## C$_{28}$H$_{14}$Cl$_2$N$_4$ [P-1]
r²SCAN+D3(BJ) results
a: 7.215 Å
unit cell dimension b: 7.984 Å
unit-cell parameter c: 9.737 Å
mass density: 1.555 g/cc
mean nearest-neighbour (NN) spacing: 1.201 Å
shortest N nearest-neighbour distance: 1.169 Å

## AuSnSb [P213]
r²SCAN results
a: 6.687 Å
mass density: 9.717 g/cc
mean nearest-neighbour (NN) spacing: 2.773 Å
shortest Sb nearest-neighbour distance: 2.771 Å
longest Sb bond length in the first coordination shell: 2.877 Å

## RuCo$_2$CuAl$_4$ [I4/mmm]
r²SCAN results
a: 3.945 Å
unit-cell parameter c: 12.51 Å
mass density: 6.659 g/cc
mean nearest-neighbour (NN) spacing: 2.455 Å
shortest Co nearest-neighbour distance: 2.411 Å
longest Co bond length in the first coordination shell: 2.491 Å

## FeCo$_3$Zn$_4$ [P4/mmm], +1.5% (001) biaxial strain
r²SCAN results
a: 2.654 Å
unit-cell parameter c: 14.06 Å
mass density: 8.286 g/cc
mean nearest-neighbour (NN) spacing: 2.563 Å
shortest Zn nearest-neighbour distance: 2.552 Å
longest Zn bond length in the first coordination shell: 2.654 Å

## Al$_5$Sb$_3$Te$_3$ [Pmm2], +0.5% (001) biaxial strain
HSE results
a: 4.312 Å
unit cell dimension b: 12.94 Å
unit-cell parameter c: 6.135 Å
mass density: 4.284 g/cc
mean nearest-neighbour (NN) spacing: 2.628 Å
shortest Te nearest-neighbour distance: 2.559 Å

## ZrCoNiZn [F222], +3% (110) biaxial strain
r²SCAN results
a: 5.935 Å
unit cell dimension b: 5.625 Å
unit-cell parameter c: 6.759 Å
mass density: 8.073 g/cc
mean nearest-neighbour (NN) spacing: 2.652 Å
shortest Co nearest-neighbour distance: 2.652 Å

## TiNb$_3$C$_2$P$_2$ [P3m1]
r²SCAN results
a: 3.276 Å
unit-cell parameter c: 11.51 Å
mass density: 6.405 g/cc
mean nearest-neighbour (NN) spacing: 2.294 Å

## Ta6Mo [I4/mmm]
r²SCAN results
a: 3.267 Å
unit-cell parameter c: 23.23 Å
mass density: 15.83 g/cc
mean nearest-neighbour (NN) spacing: 2.827 Å
shortest Ta nearest-neighbour distance: 2.791 Å
longest Ta bond length in the first coordination shell: 3.403 Å

## C14H22Cl2Cu2N4O2 [P-1], at 2 GPa
r²SCAN+D3(BJ) results
a: 3.856 Å
unit cell dimension b: 8.180 Å
unit-cell parameter c: 12.51 Å
mass density: 2.060 g/cc
mean nearest-neighbour (NN) spacing: 1.229 Å
shortest N nearest-neighbour distance: 1.340 Å

## Ti$_5$Ir [C2/m]
r²SCAN results
a: 10.12 Å
unit cell dimension b: 3.063 Å
unit-cell parameter c: 6.668 Å
mass density: 7.373 g/cc
mean nearest-neighbour (NN) spacing: 2.682 Å
lattice parameter β (conventional cell): 109.8 °

## IF$_5$ (iodine pentafluoride) [Cmc2$_1$], +2% (001) biaxial strain
HSE06+D3 results
a: 6.787 Å
unit cell dimension b: 7.313 Å
unit-cell parameter c: 8.446 Å
mass density: 3.516 g/cc
mean nearest-neighbour (NN) spacing: 1.863 Å
shortest F nearest-neighbour distance: 1.817 Å
experimental value: unstrained IF5 (C2/c): density = 3.678 g/cm³ (273.15 K)

## Ga$_4$AlN$_2$As$_3$ [R3m], -1% (0001) biaxial strain
r²SCAN results
a: 3.635 Å
unit-cell parameter c: 45.75 Å
mass density: 5.316 g/cc
mean nearest-neighbour (NN) spacing: 2.165 Å
shortest N nearest-neighbour distance: 1.949 Å
longest N bond length in the first coordination shell: 2.163 Å

## CS$_2$ (carbon disulfide) [R-3c], at 1 GPa
HSE06+D3 results
a: 11.84 Å
unit-cell parameter c: 15.06 Å
mass density: 1.660 g/cc
mean nearest-neighbour (NN) spacing: 1.540 Å
mean distance between the S site and its first-shell neighbors: 1.540 Å
experimental value: CS2 (Cmce) at ambient pressure: density = 1.554 g/cm³

## Cr$_3$Ir$_7$ [C2/m]
r²SCAN results
a: 13.78 Å
unit cell dimension b: 3.810 Å
unit-cell parameter c: 5.371 Å
mass density: 18.09 g/cc
mean nearest-neighbour (NN) spacing: 2.647 Å
lattice parameter β (conventional cell): 102.1 °

## scheelite-type strontium molybdate [I4$_1$/a], at 16 GPa
HSE results
a: 5.195 Å
unit-cell parameter c: 11.20 Å
mass density: 5.438 g/cc
mean nearest-neighbour (NN) spacing: 1.865 Å
shortest O nearest-neighbour distance: 1.750 Å
longest O bond length in the first coordination shell: 1.750 Å
experimental value: SrMoO4 (I41/a) at ambient pressure: density = 4.662 g/cm³ (298 K); SrMoO4 (tetragonal, I41/a) at ambient pressure: a = 5.371, c = 11.964 Å

## CoNi7B4 [Amm2], +1% uniaxial strain along [001]
GGA-PBEsol results
a: 6.932 Å
unit cell dimension b: 4.186 Å
unit-cell parameter c: 7.032 Å
mass density: 8.350 g/cc
mean nearest-neighbour (NN) spacing: 2.085 Å
shortest Ni nearest-neighbour distance: 2.103 Å

## Nb5Pd [Cmmm]
r²SCAN results
a: 4.657 Å
unit cell dimension b: 13.50 Å
unit-cell parameter c: 3.317 Å
mass density: 9.096 g/cc
mean nearest-neighbour (NN) spacing: 2.785 Å

## PtAgF$_6$ [R-3]
r²SCAN results
a: 5.066 Å
unit-cell parameter c: 14.68 Å
mass density: 6.365 g/cc
mean nearest-neighbour (NN) spacing: 1.977 Å
shortest F nearest-neighbour distance: 1.935 Å
longest F bond length in the first coordination shell: 1.935 Å

## Ca$_4$Pt$_4$Si$_3$Ge [R3]
r²SCAN results
a: 9.027 Å
unit-cell parameter c: 11.00 Å
mass density: 7.043 g/cc
mean nearest-neighbour (NN) spacing: 2.595 Å

## Hf$_3$In$_2$ [R-3m], at 0.5 GPa
r²SCAN results
a: 4.937 Å
unit-cell parameter c: 15.28 Å
mass density: 11.82 g/cc
mean nearest-neighbour (NN) spacing: 2.958 Å
shortest In nearest-neighbour distance: 2.883 Å
longest In bond length in the first coordination shell: 3.606 Å

## SnSb$_2$Te$_4$ [R-3m], at 6 GPa
r²SCAN+rVV10 results
a: 4.206 Å
unit-cell parameter c: 39.81 Å
mass density: 7.129 g/cc
mean nearest-neighbour (NN) spacing: 2.990 Å
shortest Sn nearest-neighbour distance: 3.040 Å
longest Sn bond length in the first coordination shell: 3.040 Å
experimental value: SnSb2Te4 (trigonal layered R-3m) at ambient pressure: a = 4.304, c = 41.739 Å (300 K, hexagonal setting, powder X-ray diffraction); SnSb2Te4 (trigonal, R-3m) at ambient pressure: density = 6.493 g/cm³ (calculated from lattice parameters)

## V$_4$Ru$_8$Ga$_3$Si [Pmmm], -2% uniaxial strain parallel to [010]
r²SCAN results
a: 5.993 Å
unit cell dimension b: 5.837 Å
unit-cell parameter c: 6.010 Å
mass density: 9.870 g/cc
mean nearest-neighbour (NN) spacing: 2.567 Å
shortest Si nearest-neighbour distance: 2.559 Å

## Cu$_4$ZnCdSn$_2$S$_8$ [C2]
HSE results
a: 7.772 Å
unit cell dimension b: 11.04 Å
unit-cell parameter c: 7.783 Å
mass density: 4.603 g/cc
mean nearest-neighbour (NN) spacing: 2.357 Å
lattice parameter β (conventional cell): 90.01 °

## Ti$_2$VTe$_4$ [P-1], +0.8% (001) biaxial strain
GGA-PBEsol results
a: 3.729 Å
unit cell dimension b: 6.857 Å
unit-cell parameter c: 7.302 Å
mass density: 6.827 g/cc
mean nearest-neighbour (NN) spacing: 2.705 Å
shortest Ti nearest-neighbour distance: 2.695 Å